Calculated properties

crystal & space group & case & method & remark & electron affinity (EA) [eV] & observed \\
\hline
Sr2P4O12·6H2O & P-1, #2 & (010) face, top layer 2 H, then H and O, from the bulk band edges & HSE & - & 0.60 & - \\
K2TiF5 & Pnma & (001) surface, ending in K over 2 F, K and 2 F, from the bulk band edges & r2SCAN+U & - & 0.98 & - \\
elpasolite YNaRb2F6 & - & (110) face, top layer half a layer of F, then Rb2NaYF2, from the bulk band edges & HSE & - & 1.01 & - \\
Nb2Li6O7 & P-1, #2 & (1-20) face, top layer Li, then Li4Nb2O7, from the bulk band edges & HSE & - & 1.73 & - \\
orthorhombic MoBi2O6 & - & (110) face, top layer O, then BiO2, from the bulk band edges & r²SCAN & - & 4.07 & - \\
BaFe4O7 & P63/m & (0001) surface, ending in BaO over Fe, from the bulk band edges & r2SCAN+U & - & 1.33 & - \\
ordered SnSe0.75S0.25 & Pm, #6 & (100) face, top layer Sn, then Se, from the bulk band edges & r2SCAN+rVV10 & - & 3.70 & - \\
BeS & P42/mnm, #136 & (001) face, top layer BeS, then BeS, from the bulk band edges & r²SCAN & - & 2.79 & - \\
orthorhombic-I ZrO2 & Pbca & (011) surface, ending in Zr over 2 O, from the bulk band edges & HSE & - & 2.06 & ZrO2 (phase not stated): electron affinity 2.07 eV \\
Zn4RhSc & F-43m, #216 & (100) face, top layer 2 Zn, then Sc, from the bulk band edges & HSE & - & 3.71 & - \\
Na3YBr6 & P21/c & (010) surface, ending in half a plane of Br over half a plane of Br, Na, Br, NaY, Br, Na, 2 Br, 2 Br and Na, from the bulk band edges & HSE & - & 2.30 & - \\
hexagonal Gd2O3 & - & (0001) face, top layer O, then Gd, from the bulk band edges & HSE & - & 1.37 & Gd2O3 (Ia-3): electron affinity 2.5 eV \\
ZrSnS3 & Pnma & (001) surface, ending in S over Sn, from the bulk band edges & HSE & - & 4.36 & - \\
NdFe3(BO3)4 & R32 & (01-12) surface, ending in half a plane of O over FeB, half a plane of O and O, from the bulk band edges & r2SCAN+U & 4f levels left out & 4.05 & - \\
K3NS2O6·H2O & P-1 & (001) surface, ending in H over KO, from the bulk band edges & r²SCAN & - & 0.61 & - \\
LiHSO4 & P21/c & (011) surface, ending in HO over O, from the bulk band edges & HSE & - & 0.86 & - \\
CoSr2F6 & P21/c, #14 & (001) face, top layer F, then Co, from the bulk band edges & HSE & - & 2.25 & - \\
SrZnCr2O8 & R-3 & (11-212) surface, ending in 2 O (out of SrZnCr2O8) over SrZnCr2O6 (out of SrZnCr2O8) and SrZnCr2O8, from the bulk band edges & r²SCAN & - & 5.33 & - \\
rock-salt SrTe & - & (100) face, top layer SrTe, then SrTe, from the bulk band edges & r2SCAN+rVV10 & - & 2.65 & SrTe (Fm-3m): electron affinity 2.4 eV (temperature dependence of conductivity and thermionic emission) \\
MgZr2O5 & Cmcm & (100) surface, ending in MgZr2O5 over MgZr2O5, from the bulk band edges & r²SCAN & - & 1.60 & - \\
V2HoK3O8 & P-3m1, #164 & (01-12) face, top layer O, then KO, from the bulk band edges & HSE & 4f levels left out & 2.55 & - \\
LiCa2C3H & P4/mbm, #127 & (110) face, top layer Li2H2, then Ca, from the bulk band edges & HSE & - & 0.44 & - \\
La3SiN4F & Pnma, #62 & (010) face, top layer La, then N, from the bulk band edges & r²SCAN & - & 0.07 & - \\
BiRb3Se3 & P213, #198 & (110) face, top layer Se, then Rb, from the bulk band edges & r2SCAN+rVV10 & - & 2.63 & - \\